Simulation summary

crystal  symmetry  system  theory  remark  result  experiment
BaSrScRuO₆  F4̄3m  -  SevenNet-0 (machine-learned potential)  not the ground state  bulk modulus K 143 GPa  -
In4NP2As  Pm  -  PET-OMAD-S (machine-learned potential)  without LO-TO splitting  highest phonon wavenumber at q = 0 (without LO–TO splitting) 480 cm-1  -
AlAu₃O₆  C2/m  uniaxial ε_[010] = +1%, ε_⊥ = 0  DFT-HSE06  -  calculated energy band gap 2.28 eV  -
GaAl₄P₂As₃  R3m  +5.4% [112̄0]/[0001] shear strain  DFT-r2SCAN  -  m_h* (harmonic average over directions) 0.278 mₑ; E(ε) − E(0) 8.510 meV atom⁻¹; τ 2.308 GPa  -
Cs₂O  Pnma  -  DFT (LDA)  doubtful: it includes the strain energy of another functional's geometry  E − E(R3̄m) 58.84 meV atom⁻¹  -
Ni₂AgAl₄  R3m  -  EAM (force field)  doubtful: it relaxed to a cell whose proportions differ from the given one's by over 8%; without LO-TO splitting  highest phonon wavenumber at q = 0 (without LO–TO splitting) 294 cm-1  -
Ba₃Cr₂O₈  R3̄m  -  r2SCAN+SOC  -  net magnetic moment μ 0.15 μ_B/atom  -
C₂N₂Te₃  Pnma  -  DFT-PBEsol  -  average electron effective mass 0.60 mₑ  -
CoNi₄Cu₃  P2/m  -  DFT-PBEsol  -  calculated energy band gap 0.00 eV  -
Ga₂Al₂NAs₃  Cm  -  HSE12s  -  volume per atom 19.0 Å³/atom  -
monoclinic Cu₂SiS₃  -  biaxially strained by -1.5% in the (001) plane  DFT-HSE06  -  longest Cu bond length in the first coordination shell 2.363 angstrom; out-of-plane strain normal to (001) 1.007 %  -
V2SnO6  P-31m  no spin  DFT-r2SCAN  -  volume per atom 10.4 Å³/atom  -
HgS  P3m1  -  Stillinger-Weber (force field)  -  volume per atom 25.1 Å³/atom  HgS (F-43m): volume 25.05 Å³/atom (diffraction)
Pb₃Zn₃S₂Te₄  P4mm  -  DFT-PBEsol  -  density of states within about 0.4 eV of the Fermi energy 0.308 states/eV per atom  -
AuLi₂  I4₁/amd  -  PET-OMAD-S (machine-learned potential)  -  E_form -0.40 eV per atom  -
W₂Ru₄IrPt  C2  Amm2 ordering  SG4  -  density of states within about 0.4 eV of the Fermi energy 0.559 states/eV per atom  -
Pt4CoRuCu8  P2/m  -  DFT-PBEsol  -  mean bond length between the Ru site and its 12 nearest neighbours 2.603 angstrom  -
CaCo₂Sn₇  I4/mmm  -  MACE-MPA-0 (machine-learned potential)  -  volume per atom 22.5 Å³/atom  -
C₂₆H₁₀F₄S₄  P2₁/c  at 2 GPa  GAM  -  average electron effective mass 4.37 mₑ  -
In₂CN₂O₂  P6₃/mmc  -  DFT-r2SCAN  -  single-crystal elastic constant C33 232.2 GPa; single-crystal elastic constant C44 11.16 GPa; isotropic Poisson ratio (VRH) 0.437; polycrystalline P-wave velocity 5.519 km/s; transverse elastic wave velocity in the polycrystal 1.852 km/s; Debye temperature derived from elastic moduli 269.9 K  -
RbPbAs  P6₃mc  -  RPA@r2SCAN  -  E_form -0.39 eV per atom  -
C₈H₆IN  P1̄  -  rVV10  -  average electron effective mass 2.43 mₑ  -
AuBi₃O₆  P2/m  -  optB88-vdW+U  -  average electron effective mass 1.11 mₑ  -
Li₂SnF₆  P321  -  DFT-r2SCAN  -  volume per atom 11.3 Å³/atom  -